Calculated properties

The (100) surface of ZrTiO4 (zirconium titanate) (space group I-4m2) (7.8 Å thick layer) was studied in PBEsol (remark: doubtful: it includes the strain energy of another functional's geometry), where its surface energy equals 0.69 J/m2. a Pb2SSe(11-20) slab (space group R-3m) (10.8 Å thick layer) was studied in SCAN, where its ionization energy equals 4.64 eV. Measurements on PtSi (Pnma) find a work function of 5.4 eV (approximate mid-value of reported values). an orthorhombic platinum silicide(100) slab (5.7 Å thick layer) was studied in RPBE, where its work function equals 4.92 eV. Within PBEsol, Ti2VPt (space group Fm-3m) is found to have a lattice constant a of 6.160 Å. The (110) surface of zinc-blende AlAs (space group F-43m) (4.0 Å film) was studied in PBEsol, where its surface energy equals 0.67 J/m2. an AlBNSb(11-20) slab (space group R3m) (5.1 Å thick layer) was studied in PBEsol, where its work function equals 4.41 eV. Measurements on InSe (layered, R3m) find an electron affinity of 4.45 eV (few layers). A sheet of gamma-InSe (space group R3m) (3 layers) was studied in PBE+D3(BJ), where its electron affinity equals 4.70 eV. Within MACE-MPA-0 (machine-learned potential), Zr2WMoAl12 (space group Pmmm) is found to have a bulk modulus of 136 GPa.